According to HSE12s, AgSnSb in P3m1, trigonal has a computed electronic band gap of 0.00 eV.

According to PBEsol, LaAlP2O6 in R-3m, rhombohedral (under 15 GPa) (remark: doubtful) has a directional harmonic mean hole mass ⟨1/m_h*⟩⁻¹ of 2.914 m0.

According to PBEsol, Ca4SbAsBr2 in I-4m2 has a computed electronic band gap of 1.12 eV.

At the PBEsol level, YP in Fm-3m shows an atomic volume of 22.0 Å³/atom. Measurements on YP (Fm-3m) find a volume of 22.57 Å³/atom (diffraction).

According to PET-MAD-S 1.6 (machine-learned potential), Cu2CdSiTe4 in Aem2, orthorhombic (remark: without LO-TO splitting) has a highest-frequency Γ mode without LO–TO splitting of 331 cm^-1.

According to PBEsol, Pb3STeSe in C2/m, monoclinic (ε_biax = -1.2% in the (100) plane) has a computed electronic band gap of 0.17 eV.

According to HSE06, La3YAu4Pb4 in C2/m, monoclinic has an atomic volume of 26.8 Å³/atom.

According to PET-OMat-S (machine-learned potential), Al4SnSiS2 in I-4, tetragonal has a C44 of 37.19 GPa, a Poisson's ratio (Hill) of 0.274, an aggregate compressional wave velocity V_P of 5.834 km/s, a polycrystalline shear wave velocity of 3.256 km/s and a Debye temperature derived from elastic moduli of 376.0 K.